DFT results

Formula & Symmetry & Method & Result & experimental value \\
\hline
LaTi2Ga2 & I4/mmm & r2SCAN+rVV10 & formation enthalpy -0.5 eV per atom & - \\
CdZn3Se4 & Amm2 & GGA-PBEsol & computed minimum vertical band gap 1.015 eV & CdZn3Se4 (alloy, F-43m): band gap 2.46 eV (film, 15 K, photoluminescence) \\